{"compound": "CaScCuSe3 (calcium scandium copper selenide)", "space_group": "Cmcm, no. 63", "system": "Pb_{Cu}, 1-in-6 replacement", "method": "r2SCAN meta-GGA", "unit cell dimension a [Å]": 3.936, "b-axis lattice constant [Å]": 13.31, "c-axis length [Å]": 10.27, "average nearest-neighbor distance at the 4-coordinate dopant site [Å]": 2.781, "atomic volume change ΔΩ/Ω0 [%]": 3.969}
{"compound": "full-Heusler Co2MnGe", "system": "Al_{Mn}, 25% Al substitution", "method": "r2SCAN meta-GGA", "unit cell dimension a [Å]": 5.686, "average nearest-neighbor distance at the 8-coordinate dopant site [Å]": 2.454, "atomic volume change ΔΩ/Ω0 [%]": 0.052}
{"compound": "MnIr8 intermetallic", "space_group": "I4/mmm, no. 139", "method": "GGA-PBEsol", "unit cell dimension a [Å]": 8.071, "c-axis length [Å]": 3.801}
{"compound": "Ru3CoNi2", "space_group": "Cm", "method": "GGA-PBEsol", "unit cell dimension a [Å]": 8.435, "b-axis lattice constant [Å]": 2.608, "c-axis length [Å]": 7.139, "mass density [g cm⁻³]": 11.19, "mean distance to the closest neighbouring atom [Å]": 2.518, "∠(a, c) of the conventional cell [deg]": 115.0}
{"compound": "La2Ni3GaGe4", "space_group": "P-4m2", "method": "r2SCAN meta-GGA", "unit cell dimension a [Å]": 4.200, "c-axis length [Å]": 10.01}
{"compound": "TlSe-type In0.5Ga0.5Se", "system": "Cd_{Ga}, 1-in-8 replacement", "method": "r2SCAN meta-GGA", "unit cell dimension a [Å]": 8.138, "c-axis length [Å]": 6.205, "average nearest-neighbor distance at the 4-coordinate dopant site [Å]": 2.629, "atomic volume change ΔΩ/Ω0 [%]": -0.584}
{"compound": "In4Ga3Sb7 (indium gallium antimonide)", "space_group": "Imm2, no. 44", "system": "Al_{In} (site 1 of 4), 1-in-8 replacement", "method": "r2SCAN meta-GGA", "unit cell dimension a [Å]": 4.488, "b-axis lattice constant [Å]": 4.488, "c-axis length [Å]": 44.48, "average nearest-neighbor distance at the 4-coordinate dopant site [Å]": 2.686, "atomic volume change ΔΩ/Ω0 [%]": -1.334}
{"compound": "NiBi2 intermetallic", "space_group": "Pa-3, no. 205", "method": "r2SCAN meta-GGA", "unit cell dimension a [Å]": 6.536}
{"compound": "Mg3YNi8 intermetallic", "space_group": "R3m, no. 160", "method": "r2SCAN meta-GGA", "unit cell dimension a [Å]": 4.830, "c-axis length [Å]": 23.83}
{"compound": "ordered PdIn0.5Al0.5", "space_group": "P4/mmm, no. 123", "method": "r2SCAN meta-GGA", "unit cell dimension a [Å]": 3.068, "c-axis length [Å]": 6.730, "mass density [g cm⁻³]": 9.297, "mean distance to the closest neighbouring atom [Å]": 2.683, "minimum distance between any two atoms [Å]": 2.616}
{"compound": "Fe6Sn", "space_group": "C2/m", "method": "r2SCAN meta-GGA", "unit cell dimension a [Å]": 7.228, "b-axis lattice constant [Å]": 4.177, "c-axis length [Å]": 6.469, "mass density [g cm⁻³]": 8.318, "mean distance to the closest neighbouring atom [Å]": 2.427, "mean nearest-neighbour (NN) distance of tin for a coordination number of 14 [Å]": 2.771}
{"compound": "IrTe5 (iridium telluride)", "system": "thin film exposing the (010) face, ~8 Å thick", "method": "GGA-PBEsol", "unit cell dimension a [Å]": 7.661, "b-axis lattice constant [Å]": 12.52, "mean distance to the closest neighbouring atom [Å]": 2.641, "vertical distance between the top and bottom atoms [Å]": 6.330}
{"compound": "Sn2TiSe6", "space_group": "P-31m", "method": "rev-vdW-DF2", "unit cell dimension a [Å]": 6.623, "c-axis length [Å]": 5.914, "mass density [g cm⁻³]": 5.610, "mean distance to the closest neighbouring atom [Å]": 2.628, "mean nearest-neighbour (NN) distance of selenium for a coordination number of 3 [Å]": 2.697}
{"compound": "ordered MoS0.5Se0.75Te0.75", "space_group": "P1, no. 1", "method": "r2SCAN+rVV10", "unit cell dimension a [Å]": 3.356, "b-axis lattice constant [Å]": 5.779, "c-axis length [Å]": 13.96}
{"compound": "Ti3SiO8", "space_group": "Pm, no. 6", "method": "r2SCAN meta-GGA", "unit cell dimension a [Å]": 5.686, "b-axis lattice constant [Å]": 3.662, "c-axis length [Å]": 8.704}
{"compound": "Au5AgGa2 intermetallic", "space_group": "I4/mcm, no. 140", "system": "Pd_{Ag}, 1-in-4 replacement", "method": "r2SCAN meta-GGA", "unit cell dimension a [Å]": 7.070, "c-axis length [Å]": 10.99, "average nearest-neighbor distance at the 10-coordinate dopant site [Å]": 2.839, "atomic volume change ΔΩ/Ω0 [%]": -0.482}
{"compound": "TaNb2Mo3 intermetallic", "space_group": "P2/m, no. 10", "method": "r2SCAN meta-GGA", "unit cell dimension a [Å]": 2.817, "b-axis lattice constant [Å]": 4.483, "c-axis length [Å]": 7.933, "mass density [g cm⁻³]": 10.85, "mean distance to the closest neighbouring atom [Å]": 2.757, "mean nearest-neighbour (NN) distance of molybdenum for a coordination number of 8 [Å]": 2.789}
{"compound": "K5PtAuO2 (potassium platinum gold oxide)", "space_group": "P4/mmm, no. 123", "system": "S_{O}, 12.5% S substitution", "method": "r2SCAN meta-GGA", "unit cell dimension a [Å]": 5.372, "c-axis length [Å]": 9.275, "average distance from the dopant site to its nearest neighbor [Å]": 2.284, "atomic volume change ΔΩ/Ω0 [%]": 5.330}
{"compound": "ordered VSnS0.5Se3.5", "space_group": "Cm, no. 8", "method": "r2SCAN+D3(BJ)", "unit cell dimension a [Å]": 24.63, "b-axis lattice constant [Å]": 3.585, "c-axis length [Å]": 6.532, "∠(a, c) of the conventional cell [deg]": 105.1}
{"compound": "ZrNb2MoS8 (zirconium niobium molybdenum sulfide)", "space_group": "P3m1, no. 156", "method": "rVV10", "unit cell dimension a [Å]": 3.393, "c-axis length [Å]": 24.61}
{"compound": "Hg2SiTe4", "space_group": "I-4, no. 82", "experiment": "a = 6.047, c = 12.012 Å (293 K, powder X-ray diffraction)", "method": "r2SCAN meta-GGA", "unit cell dimension a [Å]": 6.139, "c-axis length [Å]": 12.27}
{"compound": "ordered Cd0.75Zn0.25Te", "space_group": "I-42m, no. 121", "system": "Hg_{Cd} (site 1 of 2), 1-in-12 replacement", "method": "r2SCAN meta-GGA", "unit cell dimension a [Å]": 6.451, "c-axis length [Å]": 12.86, "average nearest-neighbor distance at the 4-coordinate dopant site [Å]": 2.856, "atomic volume change ΔΩ/Ω0 [%]": 0.056}
{"compound": "Ga6AlN7 (gallium aluminum nitride)", "space_group": "R3m, no. 160", "system": "Ge_{Ga} (site 5 of 6), 16.7% Ge substitution", "method": "r2SCAN meta-GGA", "unit cell dimension a [Å]": 3.202, "c-axis length [Å]": 54.10, "average nearest-neighbor distance at the 4-coordinate dopant site [Å]": 1.938, "atomic volume change ΔΩ/Ω0 [%]": 1.791}
{"compound": "Ca3AgGa3Sn2 intermetallic", "space_group": "P-62m, no. 189", "method": "r2SCAN meta-GGA", "unit cell dimension a [Å]": 7.308, "c-axis length [Å]": 4.567, "mass density [g cm⁻³]": 5.303, "mean distance to the closest neighbouring atom [Å]": 2.909, "minimum distance between any two atoms [Å]": 2.833}
{"compound": "Ti5Ru6As (titanium ruthenium arsenide)", "system": "thin film exposing the (001) face, roughly 13 angstroms thick, using the ordered phase's crystallographic axes", "method": "GGA-PBEsol", "unit cell dimension a [Å]": 4.286, "b-axis lattice constant [Å]": 6.061, "mean distance to the closest neighbouring atom [Å]": 2.563, "vertical distance between the top and bottom atoms [Å]": 10.92}
{"compound": "La3Rh2Ag2Ge4 (lanthanum rhodium silver germanide)", "space_group": "Immm, no. 71", "method": "r2SCAN meta-GGA", "unit cell dimension a [Å]": 4.214, "b-axis lattice constant [Å]": 4.357, "c-axis length [Å]": 25.82}
{"compound": "Cu2ZnAlSe4", "space_group": "I-42m", "method": "r2SCAN meta-GGA", "unit cell dimension a [Å]": 5.514, "c-axis length [Å]": 11.36}
{"compound": "L12 AgPd3", "method": "r2SCAN meta-GGA", "unit cell dimension a [Å]": 3.952, "mass density [g cm⁻³]": 11.49, "mean distance to the closest neighbouring atom [Å]": 2.794, "minimum distance between any two atoms [Å]": 2.794}
{"compound": "Y6SbP2S3", "space_group": "P-1, no. 2", "method": "r2SCAN meta-GGA", "unit cell dimension a [Å]": 4.027, "b-axis lattice constant [Å]": 8.090, "c-axis length [Å]": 9.003}
{"compound": "PdCuF6", "space_group": "R-3", "method": "r2SCAN meta-GGA", "unit cell dimension a [Å]": 4.952, "c-axis length [Å]": 13.55}
{"compound": "cotunnite HfO2", "space_group": "Pnma", "system": "Co substituting for Hf, 25% Co", "method": "r2SCAN meta-GGA", "unit cell dimension a [Å]": 5.886, "b-axis lattice constant [Å]": 3.215, "c-axis length [Å]": 6.244, "average nearest-neighbor distance at the 9-coordinate dopant site [Å]": 2.280, "atomic volume change ΔΩ/Ω0 [%]": -1.112}
{"compound": "LiNbO3-type ZnTiO3", "space_group": "R3c", "system": "Si substituting for Zn, 1 in 8", "method": "r2SCAN meta-GGA", "unit cell dimension a [Å]": 5.065, "c-axis length [Å]": 13.75, "average nearest-neighbor distance at the 6-coordinate dopant site [Å]": 1.816, "atomic volume change ΔΩ/Ω0 [%]": -1.159}